We ran PBEsol on YNi4Ga (Cmmm) (with the lattice vectors of YNi4Si) and found that its density of electronic states g(E) within roughly 0.2 eV on either side of the Fermi level is 0.513 states/eV per atom.
We ran r²SCAN on Na4Au2PSb (Amm2) and found that its formation energy per atom is -0.5 eV/atom.
When CsCl-type RhGa is calculated with HSE12s, the volume per atom is 13 Å3/atom. Experimentally, it has a volume of 13.55 Å³/atom (diffraction).
We ran PBEsol on K2NaBi (P63/mmc) ((0001) in-plane biaxial strain of -1%) (remark: without LO-TO splitting) and found that its highest-frequency Γ mode without LO–TO splitting is 152 cm^-1.